{"formula": "Y4TeSe3F4", "sg": "Cm", "xc": "r²SCAN", "average bond length from Se to its 4 closest atoms [angstrom]": 2.854, "average bond length from Te to its 4 closest atoms [angstrom]": 3.009}
{"formula": "η-Hf3N2", "xc": "rVV10", "lowest ω_opt(Γ) (< 0 if imaginary) [1/cm]": 90.97}
{"formula": "Ag2RhBa", "sg": "R3m", "xc": "PET-MAD-S 1.6 (machine-learned potential)", "arithmetic mean of the Voigt and Reuss shear moduli [GPa]": 19.45, "Young's modulus E in the Hill approximation [GPa]": 51.12, "C11 [GPa]": 111.3, "C12 [GPa]": 37.91, "C13 [GPa]": 12.90, "C33 [GPa]": 76.91}
{"formula": "Y4Ge2Br3Cl", "sg": "Cm", "xc": "r²SCAN+D3(BJ)", "remark": "doubtful", "CBM effective mass [m0]": 0.31}
{"formula": "γ′-AlNi3", "sg": "Pm-3m", "case": "+3.6% biaxial strain in the (110) plane", "measured": "unstrained AlNi3 (cubic Cu3Au type (L1_2), Pm-3m): ordered moment = 0.075 μB (for Ni, magnetisation)", "xc": "LDA", "remark": "doubtful: the smearing may have much effect on the result", "spin polarization ratio near the Fermi energy [%]": -19.57, "largest local spin magnetic moment μ_spin [μB]": 0.135}
{"formula": "Mg3Te2Cl2", "sg": "I213", "xc": "r²SCAN", "remark": "without LO-TO splitting", "highest optical phonon frequency at Γ [1/cm]": 338}
{"formula": "Ga4AsPSb2", "sg": "I-4", "case": "+0.5% uniaxial strain along [100]", "xc": "r²SCAN", "V/N [A^3/atom]": 24.9}
{"formula": "ordered Sn0.5Ge0.5", "sg": "F-43m", "case": "-2.25% biaxial strain in the (110) plane", "xc": "rSCAN", "calculated band gap Eg [eV]": 0.00}
{"formula": "Sr6S5Se", "sg": "C2/m", "case": "+0.75% biaxial strain in the (001) plane", "xc": "MACE-MPA-0 (machine-learned potential)", "strain energy per atom [meV/atom]": 0.875, "mean in-plane stress (negative in compression) [GPa]": 0.652}
{"formula": "TaTi3N", "sg": "Pm-3m", "xc": "LDA", "V/N [A^3/atom]": 13.7}
{"formula": "IrLaSiN", "sg": "P4/nmm", "xc": "OFR2", "near-Fermi-level density of states (DOS, window half-width ≈ 0.2 eV) [states/eV per atom]": 0.310}
{"formula": "Fe3Li2NaO6", "sg": "C2/m", "xc": "GGA-PBEsol", "remark": "doubtful", "enthalpy of formation [eV per atom]": -1.54}
{"formula": "LiIO3", "sg": "P63", "case": "-0.8% biaxial strain in the (0001) plane", "measured": "unstrained LiIO3 (P63): volume = 13.44 Å³/atom (diffraction)", "xc": "PET-OMAD-S+D3(BJ) (machine-learned potential)", "V/N [A^3/atom]": 11.9}
{"formula": "SnAg2CdTe4", "sg": "I-42m", "xc": "r²SCAN+rVV10", "V/N [A^3/atom]": 33.3}
{"formula": "NiTaP", "sg": "P63/mmc", "xc": "GGA-PBEsol", "enthalpy of formation [eV per atom]": -0.74}
{"formula": "SnHg2SiAs4", "sg": "I-4", "case": "+1% biaxial strain in the (001) plane", "xc": "PET-MAD-S 1.6 (machine-learned potential)", "lowest ω_opt(Γ) (< 0 if imaginary) [1/cm]": 33.87}